DFT (PBEsol) gives Gd$_4$BiSbO$_4$ (P4/mmm) (superlattice period 1 + 1) a net moment of 2.79 μB per atom. AM05 predicts that MnCu4ZnInGa (P4/mmm) (1 + 1 superlattice) has a net moment of 0.42 μB per atom. DFT (r2SCAN) gives WPt2Co (Ama2) a net moment of 0.36 μB per atom. GAM gives FeCo$_4$Pt (Amm2) a net moment of 1.73 μB per atom. Experimentally, CeCuSi (P63/mmc) has a saturation moment per atom of 0.4 μB (powder, 4.2 K, magnetization to 35 T extrapolated to zero field). optB88-vdW predicts that CeCuSi (P6$_3$/mmc) has a net moment of 0.32 μB per atom. r²SCAN-L gives FeCo$_2$Zn (Fm$\bar{3}$m) a net moment of 1.23 μB per atom. hybrid DFT (HSE06) gives CdNiSn$_2$N$_4$ (I$\bar{4}$) (superlattice period 1 + 1) a net moment of 0.25 μB per atom. MS2 gives LaYMnRh2 (Pmmm) (1 + 1 superlattice) a net moment of 0.84 μB per atom. v2-sregTM gives NbVSe4 (R3m) (1 + 1 superlattice) a net moment of 0.15 μB per atom. DFT (r2SCAN) gives Rh$_6$FeIr (P$\bar{6}$m2) (superlattice period 1 + 1) a net moment of 0.65 μB per atom. GAM predicts that FeCoNi2 (P4/mmm) has a net moment of 1.53 μB per atom. Measurements on FeCo2Ga (Fm-3m) find a saturation moment per atom of 1.26 μB. DFT (PBEsol) gives FeCo$_2$Ga (Fm$\bar{3}$m) a net moment of 1.25 μB per atom. DFT (PBEsol) predicts that Fe$_3$CuBi$_4$Te$_4$ (Pm) (remark: not the ground state) has a net moment of 0.63 μB per atom. mBEEF gives MgNbCo$_2$ (Fm$\bar{3}$m) a net moment of 0.27 μB per atom. hybrid DFT (HSE06) gives Eu4As2O (I4/mmm) a net moment of 4.00 μB per atom. DFT (r2SCAN) predicts that Mn$_2$Pd$_4$SiGe (Amm2) (superlattice period 1 + 1) has a net moment of 1.08 μB per atom.